| compound | symmetry | case | lab value | theory | calculated energy band gap [eV] |
|---|---|---|---|---|---|
| B6As3PSb2 | P1 | - | - | HSE | 1.36 |
| Bi1 Na1 S1 Se1 | R3m | - | - | DSH | 2.08 |
| Al1 C2 Co4 Fe2 Ga1 | I4/mmm | - | - | HSE | 0.00 |
| NaIO3 | Pmn21 | - | - | DFT-LDA | 2.03 |
| gallium monosulfide | R-3m | - | GaS (3-layer polytype, R-3m): band gap = 2.55 eV (film, room-temperature photoluminescence) | DD-RSH-CAM | 2.91 |
| Al2 Ga1 In2 N5 | I-4m2 | - | - | TPSSh | 1.66 |
| In5 P3 Sb2 | Imm2 | - | - | HSE | 0.24 |
| Cd1 Cl6 Rh1 Tl1 | P312 | +1% (10-10) biaxial strain | - | HSE | 3.30 |